Calculated properties

Task: estimate the WC result for the point defect Cs_K in scheelite-type KRuO4 (1/4 substitution).
Answer: density of states within about 0.4 eV of the Fermi level 0.575 states/eV per atom, spin polarisation near the Fermi level 48.12 %, net spin moment of the cell 3.995 μB and largest spin moment on one atom 0.492 μB

Task: estimate the SOGGA result for the point defect As_Ge (4-fold site) in Sr2AgGa4Ge3 (strontium silver gallium germanide) in No. 21 (1/9 substitution).
Answer: density of states within about 0.4 eV of the Fermi level 0.317 states/eV per atom

Task: estimate the HSE06 result for Zn substituting for Cu (4-fold site) in Ba2Cu3O5 in C2/m (1 in 15).
Answer: density of states within about 0.4 eV of the Fermi level 0.162 states/eV per atom

Q: What does HISS give for HfTi4NbN6 (hafnium titanium niobium nitride) in No. 6?
A: The density of states within about 0.4 eV of the Fermi level is 0.303 states/eV per atom.

Task: estimate the r2SCAN+rVV10 result for the point defect Ag_Zn (site 2 of 5) in Ca2NiZn7 intermetallic in No. 21 (1/21 substitution) (remark: doubtful).
Answer: density of states within about 0.4 eV of the Fermi level 0.436 states/eV per atom

Task: estimate the r²SCAN result for the point defect Sb_Te (site 2 of 4) in Hf4ZrSe6Te4 in No. 156 (1/12 substitution).
Answer: density of states within about 0.4 eV of the Fermi level 0.188 states/eV per atom

Task: estimate the HSE12s result for UCu2Si2 in I4/mmm.
Answer: density of states within about 0.4 eV of the Fermi level 0.308 states/eV per atom, spin polarisation near the Fermi level 27.44 % and largest spin moment on one atom 2.059 μB
Experimentally, it has an ordered moment of 2 μB (for U, neutron powder diffraction).

Task: estimate the r²SCAN result for the point defect Nb_Cu in TiCu2Al intermetallic in No. 225 (1/16 substitution).
Answer: density of states within about 0.4 eV of the Fermi level 0.451 states/eV per atom

Task: estimate the HSE06 result for Al substituting for Co in Fe6Co2PdNi3 in P2/m (1 in 4).
Answer: density of states within about 0.4 eV of the Fermi level 0.355 states/eV per atom, spin polarisation near the Fermi level -48.22 %, net spin moment of the cell 45.59 μB and largest spin moment on one atom 3.269 μB

Q: What does LDA give for the point defect P_B in HfCo2B2 (hafnium cobalt boride) in No. 139 (1/10 substitution)?
A: The density of states within about 0.4 eV of the Fermi level is 0.472 states/eV per atom.

Q: What does PBEsol give for the neutral point defect Co_Nb in NbCo7 intermetallic in No. 225 (32 atoms/cell)?
A: The density of states within about 0.4 eV of the Fermi level is 1.190 states/eV per atom, the spin polarisation near the Fermi level is -45.60 %, the net spin moment of the cell is 37.74 μB and the largest spin moment on one atom is 1.769 μB.

Task: estimate the r²SCAN result for the point defect Sn_Al in Rh4Al intermetallic in No. 87 (dopant: Sn, 25%).
Answer: density of states within about 0.4 eV of the Fermi level 0.932 states/eV per atom

Task: estimate the PBEsol result for CaMg6Y intermetallic in No. 123.
Answer: density of states within about 0.4 eV of the Fermi level 0.755 states/eV per atom

Task: estimate the HSE06 result for the point defect Cr_Hf in hexagonal HfB2 (dopant: Cr, 12.5%).
Answer: density of states within about 0.4 eV of the Fermi level 0.130 states/eV per atom

Q: What does PBEsol give for the neutral point defect Va_La (next to 8 La and 4 Y) in La6YAl intermetallic in No. 123 (32 atoms/cell)?
A: The density of states within about 0.4 eV of the Fermi level is 1.344 states/eV per atom.

Task: estimate the PBEsol result for Ba2Sr4Bi3O2 in I4/mmm.
Answer: density of states within about 0.4 eV of the Fermi level 0.575 states/eV per atom, shear modulus (Hill average) 16.80 GPa, Young's modulus (Hill average) 43.74 GPa, elastic constant C11 55.56 GPa, elastic constant C12 35.57 GPa and elastic constant C13 22.88 GPa

Task: estimate the HSE12s result for Co3Ni4Al7 intermetallic in No. 6.
Answer: density of states within about 0.4 eV of the Fermi level 0.287 states/eV per atom

Task: estimate the HSE06 result for the neutral point defect B_Ga in Sc2Rh5GaB2 (scandium rhodium gallium boride) in No. 127 (40 atoms/cell).
Answer: density of states within about 0.4 eV of the Fermi level 0.217 states/eV per atom

Q: What does r²SCAN give for Zn substituting for Sn (site 1 of 2) in CrPd12Sn3 in P4/mmm (1 in 6)?
A: The density of states within about 0.4 eV of the Fermi level is 0.718 states/eV per atom, the spin polarisation near the Fermi level is 23.82 %, the net spin moment of the cell is 6.194 μB and the largest spin moment on one atom is 3.443 μB.

Q: What does HSE06 give for SrZnGe (strontium zinc germanide) in No. 187?
A: The density of states within about 0.4 eV of the Fermi level is 0.244 states/eV per atom.

Q: What does SOGGA give for the neutral point defect Va_Ti in orthorhombic TiNiSi (24 atoms/cell)?
A: The density of states within about 0.4 eV of the Fermi level is 0.697 states/eV per atom.

Q: What does PBEsol give for a neutral Te vacancy in InTe in Fm-3m (32-atom cell)?
A: The density of states within about 0.4 eV of the Fermi level is 0.387 states/eV per atom.

Q: What does HISS give for a neutral N interstitial in NiHg4 in Im-3m (25-atom cell)?
A: The density of states within about 0.4 eV of the Fermi level is 0.244 states/eV per atom.

Q: What does r²SCAN give for a neutral Ti vacancy in Y2TiNbSi2 in P-4m2 (24-atom cell)?
A: The density of states within about 0.4 eV of the Fermi level is 0.716 states/eV per atom and the largest spin moment on one atom is 0.962 μB.

Task: estimate the HSE06 result for the point defect Li_Pd (next to 6 Ge, 2 Ni and 2 Pt) in PtPd2Ni5Ge8 (platinum palladium nickel germanide) in No. 6 (1/4 substitution).
Answer: density of states within about 0.4 eV of the Fermi level 0.235 states/eV per atom

Q: What does r²SCAN give for Li substituting for Ta in TaS2 in R-3m (1 in 8) (remark: doubtful)?
A: The density of states within about 0.4 eV of the Fermi level is 0.324 states/eV per atom.

Task: estimate the r2SCAN+rVV10 result for Fe13Co2Ni in P4/mmm.
Answer: density of states within about 0.4 eV of the Fermi level 0.479 states/eV per atom, spin polarisation near the Fermi level -44.15 % and largest spin moment on one atom 2.886 μB

Q: What does HSE06 give for Mg2FeCu7In2 intermetallic in No. 4 (middle pair)?
A: The density of states within about 0.4 eV of the Fermi level is 0.341 states/eV per atom, the spin polarisation near the Fermi level is -2.42 %, the net spin moment of the cell is 5.861 μB and the largest spin moment on one atom is 3.167 μB.

Task: estimate the r²SCAN result for the point defect Li_Ag (site 2 of 3) in Ca4MgAg3 intermetallic in No. 123 (1/12 substitution).
Answer: density of states within about 0.4 eV of the Fermi level 0.710 states/eV per atom

Task: estimate the PBEsol result for the neutral point defect Va_Pt (site 2 of 3) in Y2Pt4CuGe3 (yttrium platinum copper germanide) in No. 115 (30 atoms/cell).
Answer: density of states within about 0.4 eV of the Fermi level 0.530 states/eV per atom

Q: What does AM05 give for the neutral point defect Va_Cu (site 3 of 3) in AgCu7 intermetallic in No. 65 (32 atoms/cell)?
A: The density of states within about 0.4 eV of the Fermi level is 0.301 states/eV per atom.

Q: What does HSE06 give for the neutral point defect N_Ni in W3Ni2N (tungsten nickel nitride) in No. 213 (24 atoms/cell)?
A: The density of states within about 0.4 eV of the Fermi level is 0.386 states/eV per atom.